Calculated properties

mBJ predicts that the scandium indium nitride ScInN2 in R-3m has a harmonic mean of the directional hole effective masses of 0.497 mₑ.
PBE+D3(BJ) predicts that SnReS3Se in P3m1 ((0001)-plane biaxial strain: +1.5%, cell clamped out of plane) has an electronic density of states near the Fermi level (within about 0.4 eV) of 0.394 states/eV per atom, an elastic strain energy of 5.924 meV atom⁻¹ and a half-trace of the in-plane stress tensor (compression negative) of 3.057 GPa.
DFT (LDA) predicts that SnZn4SeTe4 in R3m has a mean atomic volume of 24.6 Å³/atom.
DFT-PBEsol predicts that rhombohedral BiFeO3 in R3c has a mean atomic volume of 12.1 Å³/atom. Experimentally, it has a volume of 12.36 Å³/atom (296 K, diffraction).
DFT-r2SCAN gives Ga2NP in P3m1 a lattice parameter a of 3.525 Å, a unit cell dimension c of 11.59 Å, a mass density of 4.910 g/cm^3 and an avg. NN distance rNN of 2.084 Å.
PET-OMAD-S (machine-learned potential) gives diamond cubic Sn a mean atomic volume of 34.8 Å³/atom. Measurements on Sn (Fd-3m) find a volume of 34.19 Å³/atom (diffraction).
DFT (LDA) gives the hafnium aluminum boride HfAlB4 in Pmmm a formation enthalpy of -0.50 eV/atom.
GW (G0W0 from PBE) predicts that HfSiO4 in Cmmm (-1.2% biaxial strain in the (001) plane) has a calculated band gap of 3.80 eV. In the lab, unstrained HfSiO4 (amorphous) shows a band gap of 6.0 eV.
MACE-MPA-0 (machine-learned potential) predicts that the magnesium mercury selenide MgHg3Se4 in Pm has a formation enthalpy of -0.46 eV/atom.
DFT-PBE predicts that GaAlBi2 in P3m1 (+3% biaxial strain in the (0001) plane) has an electronic density of states near the Fermi level (within about 0.2 eV) of 0.064 states/eV per atom.
HSE06@PBE gives a freestanding sheet of WSeTe (biaxially strained in plane by +1.2%) (remark: doubtful) an E_vac − E_CBM of 3.84 eV.
PBE+D3(BJ) predicts that cinnabar-type HgO has a mean atomic volume of 16.9 Å³/atom. In the lab, HgO (Imm2) shows a volume of 16.13 Å³/atom (diffraction).
CHGNet 0.3.0 (machine-learned potential) predicts that hcp Cd in P6_3/mmc has a mean atomic volume of 22.6 Å³/atom. Measurements on Cd (P63/mmc) find a volume of 21.59 Å³/atom (diffraction).
DFT-PBEsol gives the niobium zirconium oxide NbZr2O6 in P-3m1 a bulk modulus K of 262 GPa.
DFT-PBEsol predicts that tetragonal Ta5Si3 (initial space group I4/mcm) has a formation enthalpy of -0.67 eV/atom. In experiments on it, the formation enthalpy is -335 kJ/mol (298 K).
DFT-PBE predicts that intermetallic NiCuAl3 in P-3m1 has a mean atomic volume of 14.4 Å³/atom.